DFT results

With LDA, we obtain for a (11-20)-oriented slab of Zr4CSb2As (with a thickness of about 7 Å) a near-Fermi-level density of states (DOS, window half-width ≈ 0.2 eV) of 0.630 states/eV per atom.

Calculations on a neutral O vacancy (next to 2 Si) in HfSnSi2O8 (Cmmm) (24-atom cell, from the pure elements) with HSE06 yield a formation enthalpy of 6.43 eV.

Calculations on substitutional Sb on the In site in wurtzite indium(III) phosphide (substituted fraction x = 1/24) with RS-DDH (remark: doubtful) yield a theoretical largest eigenvalue gap in the neighborhood of the Fermi level of 0.733 eV. In the lab, InP (P63mc) shows a band gap of 1.42 eV (nanostructure, 300 K, photoluminescence).

With AM05, we obtain for substitutional Rh on the Mg site in wurtzite magnesium selenide (P63mc) (substituted fraction x = 1/24) (remark: doubtful: it includes the strain energy of another functional's geometry) an energy of substitution of 4.21 eV.

Calculations on the (100) surface of BaGa (I4/mmm) (3.7 Å film) with r2SCAN+D4+SOC yield a work function φ of 3.41 eV.

Calculations on the tetragonal Al2Co3Mo(1 0 1) surface (P4/mmm) (d_slab = 7.9 Å) with LDA yield a work function φ of 4.41 eV.

Calculations on Cu substituting for Co in TiCoNiZn (I-4m2) (1 in 8) with HSE06 yield a near-Fermi-level density of states (DOS, window half-width ≈ 0.4 eV) of 0.386 states/eV per atom.

Calculations on KTiS2 (R3m) with LDA yield a near-Fermi-level density of states (DOS, window half-width ≈ 0.4 eV) of 0.645 states/eV per atom.

With HSE06, we obtain for the monoclinic Ni4Co2La3(0 1 0) surface (C2/m) (d_slab = 7.9 Å) a theoretical bandgap of 0.00 eV.

Calculations on the trigonal Ru6Nb2TaTi3(10-10) surface (P-3m1) (d_slab = 3.8 Å) with HISS yield a theoretical bandgap of 0.00 eV.

With HSE12, we obtain for monoclinic In6GaZn17La6 (C2) a near-Fermi-level density of states (DOS, window half-width ≈ 0.4 eV) of 0.317 states/eV per atom.

With HSE06+D3, we obtain for a sheet of Li2H6PtO6 (P-3) (1 layer) an energy of cleavage of 0.73 J m-2.

Calculations on monoclinic BaH4O2Br2 (C2/c) with LDA yield an atomic volume of 14.4 Å³ per atom.

With LDA, we obtain for tetragonal Ga7ZnCa2 (P-4m2) a near-Fermi-level density of states (DOS, window half-width ≈ 0.4 eV) of 0.243 states/eV per atom.

With r²SCAN, we obtain for rhombohedral GaTa4TeSe3S4 (R3m) (remark: doubtful: the cell and its end members may not have kept one structure) a mixing energy relative to Ta4GaTe4S4 and Ta4GaSe4S4 in the F-43m structure of 3.572 meV/atom.

Calculations on tetragonal Zn2ZrMg (P4/mmm) with MACE-MPA-0 (machine-learned potential) yield a formation enthalpy of -0.21 eV/atom.

Calculations on the (11-20) surface of RuO3 (P6322) (7.1 Å film) with HSE06 (remark: doubtful: it includes the strain energy of another functional's geometry) yield a surface energy γ of 0.18 J m-2.

Calculations on a 2D slab of monoclinic CaSr2I6 (C2/m) (layer count 1) with rVV10 yield an energy of cleavage of 0.21 J m-2.

With r²SCAN, we obtain for the tetragonal Mn2ErGe2(1 0 0) surface (I4/mmm) (d_slab = 7.8 Å) (remark: doubtful: the cell isn't fully relaxed) a work function φ of 4.15 eV.

With r2SCAN+D3(BJ), we obtain for trigonal ordered Hf0.2Ti0.8S2 (P-3m1) a unit-cell edge length a of 3.455 Å and a cell parameter along the c axis of 28.64 Å.

With HSE06, we obtain for a (100)-oriented slab of Al3Au3La (thickness ≈ 9 Å, indices referred to the ordered cell, In substituted for the outermost Al) a near-Fermi-level density of states (DOS, window half-width ≈ 0.2 eV) of 0.459 states/eV per atom.

Calculations on the hexagonal Cu3LaGe2(10-10) surface (P63/mmc) (d_slab = 10.6 Å) with PBEsol yield a work function φ of 4.36 eV.

Calculations on tetragonal MnScGe (P4/nmm) with PBEsol+SOC yield a theoretical bandgap of 0.00 eV.

Calculations on rhombohedral AgPd3Ca2 (R-3m) with r²SCAN yield a near-Fermi-level density of states (DOS, window half-width ≈ 0.4 eV) of 0.383 states/eV per atom.

With HSE06, we obtain for a neutral Zr antisite on the Nb site (site 1 of 2) in hexagonal Nb3ZrN4 (P-6m2) (cell size N_atoms = 32) a near-Fermi-level density of states (DOS, window half-width ≈ 0.4 eV) of 0.184 states/eV per atom.

Calculations on monoclinic Zn3Cu2Au4 (C2/m) with PET-MAD-S 1.6 (machine-learned potential) yield a formation enthalpy of -0.15 eV/atom.

With HSE06, we obtain for the rhombohedral HCoO2(11-20) surface (R-3m) (d_slab = 11.4 Å) an E_vac − E_CBM of 3.96 eV.

Calculations on the rhombohedral Zn7Hf6(10-11) surface (R-3m) (d_slab = 8.8 Å) with vdW-DF2 yield a near-Fermi-level density of states (DOS, window half-width ≈ 0.2 eV) of 0.955 states/eV per atom.

Calculations on the (100) surface of Mo4Cr3 (I4/mmm) (7.5 Å film) with HSE06 yield a theoretical bandgap of 0.00 eV.

With r²SCAN, we obtain for the rhombohedral Cu3NiCo3(11-20) surface (R3m) (d_slab = 3.7 Å) a surface energy γ of 2.23 J m-2.

With HSE06, we obtain for Sn substituting for Ti (site 1 of 2) in Ti4BiN2S (P-6m2) (1 in 16) an energy of substitution of 6.39 eV.

Calculations on a neutral Mo interstitial in SrMo2Si2C (P4/mmm) (24-atom cell) with r²SCAN yield a near-Fermi-level density of states (DOS, window half-width ≈ 0.4 eV) of 0.450 states/eV per atom.